Simulation summary

With r2SCAN+SOC, we obtain for TiMoAl$_4$ (I$\bar{4}$m2, No. 119) a density of states within about 0.4 eV of the Fermi level of 0.569 states/eV per atom.
With DFT (LDA), we obtain for Ti2BrI5 (Amm2) a theoretical widest gap near the Fermi level of 0.341 eV and a theoretical gap between filled and empty levels of 0.000 eV.
Calculations on α-bismuth(I) iodide with mTASK yield a theoretical widest gap near the Fermi level of 1.538 eV and a theoretical gap between filled and empty levels of 1.538 eV. As measured, BiI (C2/m) has a band gap of 0.17 eV (roughly, a direct gap, at 80 K, by angle-resolved photoemission, on a single crystal).
With DFT-PBEsol, we obtain for rhombohedral KO3I (R3m) a volume of 17.0 Å³/atom. Experimentally, KO3I (P1) has a volume of 17.76 Å³/atom (diffraction).
Calculations on Au incorporated on the Ag sublattice (next to 2 Ag, 5 Al and 5 Cu) in AgCu$_2$Al (Pm, No. 6) (Au doping level: 25%) with WC yield a density of states within about 0.4 eV of the Fermi level of 0.266 states/eV per atom.
Calculations on MgCu$_2$SiSe$_4$(100) (I$\bar{4}$2m, No. 121) (8.5 Å thick film) with DFT-PBEsol (remark: doubtful: the cells may differ in a second way, such as a distortion that only some of them made, so their differences needn't come from the stated change) yield an ionization energy of 5.42 eV.
With optPBE-vdW, we obtain for BaSrAg$_8$Zn$_2$ (P$\bar{6}$m2, No. 187) an energy of formation of -0.21 eV/atom.
Calculations on Nb incorporated on the Ta sublattice (site 1 of 2) in Ta$_4$AlB$_{10}$ (P6/mmm, No. 191) (Nb doping level: 8.33%) with DFT (LDA) yield a density of states within about 0.4 eV of the Fermi level of 0.251 states/eV per atom.